Simulation summary

cubic Zn$_{3}$CdSe$_{4}$ (P-43m, cubic) | PBEsol | transverse speed of sound in a polycrystal 2.102 km/s | elastic Debye temperature 244.0 K
B2NP (P-4m2) | PBEsol | transverse speed of sound in a polycrystal 8.092 km/s | elastic Debye temperature 1296 K
Ge2SiC (P-4m2), -2% uniaxial strain along [001] | PBEsol | transverse speed of sound in a polycrystal 3.966 km/s | elastic Debye temperature 517.9 K
ZnTe, +1.6% isotropic strain within the (001) plane | PBEsol | transverse speed of sound in a polycrystal 2.052 km/s | elastic Debye temperature 223.8 K [lab value: ZnTe (F-43m): Debye temperature = 225 K (from low-temperature elastic constants, on a single crystal)]
rhombohedral ZrSc$_{2}$B$_{6}$ (R-3m, rhombohedral) | PET-OMAD-S (machine-learned potential) | transverse speed of sound in a polycrystal 6.459 km/s | elastic Debye temperature 981.6 K
CsK3Br4 (Pm-3m) | PBE | transverse speed of sound in a polycrystal 1.521 km/s | elastic Debye temperature 145.7 K
trigonal AgAlS$_{2}$ (P3m1, trigonal), -0.75% uniaxial strain parallel to [0001] | PBEsol | transverse speed of sound in a polycrystal 2.714 km/s | elastic Debye temperature 346.9 K
tetragonal AlB$_{2}$N$_{2}$P (I-4m2, tetragonal) | PBE | transverse speed of sound in a polycrystal 7.213 km/s | elastic Debye temperature 1119 K
SrGaSiH (P3m1), +2.4% biaxial strain in the (0001) plane | PBEsol | transverse speed of sound in a polycrystal 3.177 km/s | elastic Debye temperature 392.7 K
rhombohedral GaAlN$_{2}$ (R3m, rhombohedral) | PBEsol | transverse speed of sound in a polycrystal 4.849 km/s | elastic Debye temperature 722.7 K
tetragonal RbKCl$_{2}$ (P4/mmm, tetragonal) | PBEsol | transverse speed of sound in a polycrystal 1.920 km/s | elastic Debye temperature 198.7 K [lab value: K0.5Rb0.5Cl (alloy, rock salt, Fm-3m): transverse speed of sound = 1.851 km/s (300 K, Hill average from single-crystal constants, resonance), Debye temperature = 191 K (300 K, from elastic constants, Hill average from single-crystal constants, resonance)]
monoclinic NaLi$_{2}$Y$_{3}$S$_{6}$ (C2/m, monoclinic) | PET-OMAD-S (machine-learned potential) | transverse speed of sound in a polycrystal 2.944 km/s | elastic Debye temperature 354.9 K
cubic Li$_{4}$IBr$_{3}$ (Pm-3m, cubic) | PBEsol | transverse speed of sound in a polycrystal 2.143 km/s | elastic Debye temperature 254.4 K
cubic CoRu$_{3}$Al$_{4}$ (Im-3m, cubic) | PET-OMAD-S (machine-learned potential) | transverse speed of sound in a polycrystal 3.767 km/s | elastic Debye temperature 534.5 K
SrAlSiH (P3m1), -1.5% biaxial strain in the (0001) plane | PBEsol | transverse speed of sound in a polycrystal 3.683 km/s | elastic Debye temperature 462.0 K
rhombohedral Ba$_{2}$SrAl$_{3}$Ge$_{3}$H$_{3}$ (R3, rhombohedral) | PET-OMAD-S (machine-learned potential) | transverse speed of sound in a polycrystal 2.774 km/s | elastic Debye temperature 335.5 K
cubic Be$_{3}$CdTe$_{4}$ (P-43m, cubic) | PBEsol | transverse speed of sound in a polycrystal 2.280 km/s | elastic Debye temperature 258.9 K
hexagonal Hf$_{3}$TiB$_{8}$ (P6/mmm, hexagonal) | LDA | transverse speed of sound in a polycrystal 5.144 km/s | elastic Debye temperature 800.3 K
Be3HgTe4 (P-43m) | PET-OMAD-S (machine-learned potential) | transverse speed of sound in a polycrystal 2.068 km/s | elastic Debye temperature 235.1 K
tetragonal Ti$_{2}$FeRe (P4/mmm, tetragonal) | PET-OMAD-S (machine-learned potential) | transverse speed of sound in a polycrystal 2.781 km/s | elastic Debye temperature 388.1 K
antifluorite Mg$_{2}$Si, +1.6% uniaxial strain parallel to [111] | PBEsol | transverse speed of sound in a polycrystal 4.657 km/s | elastic Debye temperature 551.2 K [lab value: unstrained Mg2Si (Fm-3m): Debye temperature = 398 K]
cubic KLi$_{3}$Br$_{4}$ (Pm-3m, cubic) | PBE | transverse speed of sound in a polycrystal 1.977 km/s | elastic Debye temperature 219.4 K
trigonal CoRh$_{2}$Al$_{3}$ (P-3m1, trigonal) | PBEsol | transverse speed of sound in a polycrystal 3.792 km/s | elastic Debye temperature 540.6 K
trigonal ScAl$_{2}$N$_{3}$ (P3m1, trigonal), +1% uniaxial strain parallel to [0001] | PBEsol | transverse speed of sound in a polycrystal 4.217 km/s | elastic Debye temperature 620.4 K
monoclinic Na$_{3}$Sc$_{2}$InS$_{6}$ (C2/m, monoclinic) | PET-OMAD-S (machine-learned potential) | transverse speed of sound in a polycrystal 3.133 km/s | elastic Debye temperature 380.7 K
tetragonal Cs$_{2}$IBr (P4/mmm, tetragonal) | PBEsol | transverse speed of sound in a polycrystal 1.357 km/s | elastic Debye temperature 128.6 K
wurtzite InSb (P6$_{3}$mc, hexagonal), initially wurtzite | PET-OMAD-S (machine-learned potential) | transverse speed of sound in a polycrystal 1.839 km/s | elastic Debye temperature 188.0 K [lab value: InSb (F-43m): transverse speed of sound = 1.91 km/s (293 K); InSb (zincblende, F-43m): Debye temperature = 200 K (0 K)]
rhombohedral ZrTi$_{2}$B$_{6}$ (R-3m, rhombohedral) | PBE | transverse speed of sound in a polycrystal 6.914 km/s | elastic Debye temperature 1077 K
Ir3Pt (Pm-3m) | PET-OMAD-S (machine-learned potential) | transverse speed of sound in a polycrystal 2.972 km/s | elastic Debye temperature 405.0 K
cubic SnPb$_{3}$Te$_{4}$ (Pm-3m, cubic) | WC | transverse speed of sound in a polycrystal 1.922 km/s | elastic Debye temperature 197.4 K
PdRh (P4/mmm) | PET-OMAD-S (machine-learned potential) | transverse speed of sound in a polycrystal 2.874 km/s | elastic Debye temperature 397.6 K
monoclinic Ta$_{3}$NbP$_{4}$ (C2, monoclinic) | PBE | transverse speed of sound in a polycrystal 3.522 km/s | elastic Debye temperature 462.5 K